Computed values

## MgRuSn4 (I4/mcm)
DFT (r2SCAN) results
highest zone-centre vibrational wavenumber excluding the longitudinal-optical (LO) shift: 280 cm⁻¹

## Sc$_{2}$Hf$_{3}$Ge$_{4}$ (P2$_{1}$/c, monoclinic)
DFT (r2SCAN) results
highest zone-centre vibrational wavenumber excluding the longitudinal-optical (LO) shift: 243 cm⁻¹
lowest optical phonon frequency: 75 cm⁻¹
vibrational frequency of scandium moving in phase with its own copies: 184.5 cm⁻¹

## ZrTa2C2 (R-3m)
DFT (r2SCAN) results
highest zone-centre vibrational wavenumber excluding the longitudinal-optical (LO) shift: 618 cm⁻¹
lowest optical phonon frequency: 100 cm⁻¹
phonon ω$_{rms}$: 389 cm⁻¹

## lead squarate (I4/mcm, tetragonal)
r2SCAN+rVV10 results
highest zone-centre vibrational wavenumber excluding the longitudinal-optical (LO) shift: 1809 cm⁻¹
Raman efficiency of the most intense line between 120 and 400 cm⁻¹: 1151.8 10⁻⁹ per cm and steradian
integrated intensity of the strongest Raman peak between 120 and 400 cm⁻¹ relative to the whole spectrum: 34 %
total Raman scattering efficiency in the 120–400 cm⁻¹ range (excluding LO modes): 2302.1 10⁻⁹ per cm and steradian

## sodium perchlorate (Pnma, orthorhombic)
DFT (r2SCAN) results
highest zone-centre vibrational wavenumber excluding the longitudinal-optical (LO) shift: 1206 cm⁻¹

## YRh$_{2}$ (Fd-3m, cubic)
DFT (r2SCAN) results
highest zone-centre vibrational wavenumber excluding the longitudinal-optical (LO) shift: 261 cm⁻¹
lowest optical phonon frequency: 72 cm⁻¹
vibrational frequency of yttrium moving in phase with its own copies: 141.9 cm⁻¹

## Ni$_{2}$ZnSi$_{2}$ (P-3m1, trigonal)
DFT (r2SCAN) results
highest zone-centre vibrational wavenumber excluding the longitudinal-optical (LO) shift: 430 cm⁻¹

## Cd4In2O7 (P63/mmc)
DFT (r2SCAN) results
highest zone-centre vibrational wavenumber excluding the longitudinal-optical (LO) shift: 578 cm⁻¹

## Ge(TeO$_{3}$)$_{2}$ (P2$_{1}$/c, monoclinic)
DFT (r2SCAN) results
highest zone-centre vibrational wavenumber excluding the longitudinal-optical (LO) shift: 798 cm⁻¹
fraction of the full-spectrum IR intensity in the strongest line between 770 and 1250 cm⁻¹: 1 %
IR intensity of the strongest mode between 770 and 1250 cm⁻¹: 56 km/mol per formula unit
volume-normalised total infrared band strength in the range 770–1250 cm⁻¹: 0.418 km/mol per Å³
strongest IR peak position (770–1250 cm⁻¹): 781 cm⁻¹

## CaCu (P2$_{1}$/m, monoclinic)
DFT (r2SCAN) results
highest zone-centre vibrational wavenumber excluding the longitudinal-optical (LO) shift: 200 cm⁻¹
lowest optical phonon frequency: 39 cm⁻¹
vibrational frequency of calcium moving in phase with its own copies: 149.9 cm⁻¹

## filled skutterudite YFe$_{4}$P$_{12}$
DFT (r2SCAN) results
highest zone-centre vibrational wavenumber excluding the longitudinal-optical (LO) shift: 419 cm⁻¹
lowest optical phonon frequency: 101 cm⁻¹
vibrational frequency of yttrium moving in phase with its own copies: 112.2 cm⁻¹

## molysite (ferric chloride)
r2SCAN+U+rVV10 results
highest zone-centre vibrational wavenumber excluding the longitudinal-optical (LO) shift: 323 cm⁻¹
fraction of the total IR intensity in the strongest line: 46 %
I$_{IR}$ of the most intense line: 447 km/mol per formula unit
total integrated infrared absorption intensity per unit volume: 10.46 km/mol per Å³
position of the strongest IR band: 246 cm⁻¹

## P4Se3 (Pnma)
r2SCAN+D4 results
highest zone-centre vibrational wavenumber excluding the longitudinal-optical (LO) shift: 491 cm⁻¹
position of the strongest IR band: 357 cm⁻¹
fraction of the total IR intensity in the strongest line: 30 %
I$_{IR}$ of the most intense line: 47 km/mol per formula unit
total integrated infrared absorption intensity per unit volume: 0.85 km/mol per Å³

## Y$_{8}$C$_{3}$N (R-3m, rhombohedral)
DFT (r2SCAN) results
highest zone-centre vibrational wavenumber excluding the longitudinal-optical (LO) shift: 501 cm⁻¹
lowest optical phonon frequency: 111 cm⁻¹
phonon ω$_{rms}$: 261 cm⁻¹

## ZrTaN (P4/nmm, tetragonal)
DFT (r2SCAN) results
highest zone-centre vibrational wavenumber excluding the longitudinal-optical (LO) shift: 551 cm⁻¹
lowest optical phonon frequency: 128 cm⁻¹
phonon ω$_{rms}$: 304 cm⁻¹

## dimorphite (tetraarsenic trisulfide)
r2SCAN+D4 results
highest zone-centre vibrational wavenumber excluding the longitudinal-optical (LO) shift: 380 cm⁻¹
position of the strongest IR band: 365 cm⁻¹
fraction of the total IR intensity in the strongest line: 28 %
I$_{IR}$ of the most intense line: 103 km/mol per formula unit
total integrated infrared absorption intensity per unit volume: 1.95 km/mol per Å³
lab value: highest zone-centre phonon 368 cm⁻¹ (Raman)

## Fe-langasite Ba$_{3}$Fe$_{3}$TaSi$_{2}$O$_{14}$
DFT (r2SCAN) results
highest zone-centre vibrational wavenumber excluding the longitudinal-optical (LO) shift: 989 cm⁻¹
fraction of the total IR intensity in the strongest line: 21 %
I$_{IR}$ of the most intense line: 4449 km/mol per formula unit
total integrated infrared absorption intensity per unit volume: 63.03 km/mol per Å³
position of the strongest IR band: 537 cm⁻¹

## SrSbF5 (Pbcm)
r2SCAN+rVV10 results
highest zone-centre vibrational wavenumber excluding the longitudinal-optical (LO) shift: 542 cm⁻¹
Raman efficiency of the most intense line between 120 and 400 cm⁻¹: 5.2 10⁻⁹ per cm and steradian
integrated intensity of the strongest Raman peak between 120 and 400 cm⁻¹ relative to the whole spectrum: 4 %
total Raman scattering efficiency in the 120–400 cm⁻¹ range (excluding LO modes): 36.4 10⁻⁹ per cm and steradian

## CaAs (P-62m, hexagonal)
DFT (r2SCAN) results
highest zone-centre vibrational wavenumber excluding the longitudinal-optical (LO) shift: 249 cm⁻¹
lowest optical phonon frequency: 91 cm⁻¹
vibrational frequency of calcium moving in phase with its own copies: 182.3 cm⁻¹

## potassium orthovanadate (P2$_{1}$3, cubic)
DFT (r2SCAN) results
highest zone-centre vibrational wavenumber excluding the longitudinal-optical (LO) shift: 877 cm⁻¹

## BiTiRuO$_{6}$ (P312, trigonal)
DFT (r2SCAN) results
highest zone-centre vibrational wavenumber excluding the longitudinal-optical (LO) shift: 666 cm⁻¹
fraction of the total IR intensity in the strongest line: 34 %
I$_{IR}$ of the most intense line: 5665 km/mol per formula unit
total integrated infrared absorption intensity per unit volume: 148.52 km/mol per Å³
position of the strongest IR band: 391 cm⁻¹

## YPd$_{2}$Ge (Pnma, orthorhombic)
DFT (r2SCAN) results
highest zone-centre vibrational wavenumber excluding the longitudinal-optical (LO) shift: 245 cm⁻¹
lowest optical phonon frequency: 52 cm⁻¹
vibrational frequency of yttrium moving in phase with its own copies: 134.6 cm⁻¹

## silicon monotelluride (Cmc2$_{1}$, orthorhombic)
optB86b-vdW results
highest zone-centre vibrational wavenumber excluding the longitudinal-optical (LO) shift: 499 cm⁻¹

## GaTaO4 (I41md)
r2SCAN+U results
highest zone-centre vibrational wavenumber excluding the longitudinal-optical (LO) shift: 869 cm⁻¹
fraction of the total IR intensity in the strongest line: 24 %
I$_{IR}$ of the most intense line: 1811 km/mol per formula unit
total integrated infrared absorption intensity per unit volume: 116.83 km/mol per Å³